| Formula | Symmetry | System | Theory | Result | measured |
|---|---|---|---|---|---|
| tetragonal BiOBr | P4/nmm | +0.8% biaxial strain in the (001) plane | PBE+D3(BJ) | minimum optical phonon frequency ω$_{min}$ at the Γ point (imaginary modes negative) 59.14 cm⁻¹; average electronic part of the relative permittivity 6.829; n$_∞$ (orientational average) 2.613; birefringence (n$_e$ − n$_o$) -0.378 | BiOBr (layered BiOBr, P4/nmm): refractive index 2.2 (nanostructure, at 1550 nm, in the basal plane, spectral ellipsometry) |
| KCu3O2 | R-3m | - | PBE | minimum optical phonon frequency ω$_{min}$ at the Γ point (imaginary modes negative) 78.48 cm⁻¹ | - |
| CsCl-type ScRu | - | under uniaxial strain of +3% in the [110] direction | PBE | minimum optical phonon frequency ω$_{min}$ at the Γ point (imaginary modes negative) 196.3 cm⁻¹ | - |
| B1 In1 N1 P1 | P3m1, No. 156 | at 5 GPa | PET-OMAD-S+D3(BJ) (machine-learned potential) | minimum optical phonon frequency ω$_{min}$ at the Γ point (imaginary modes negative) 115.3 cm⁻¹ | - |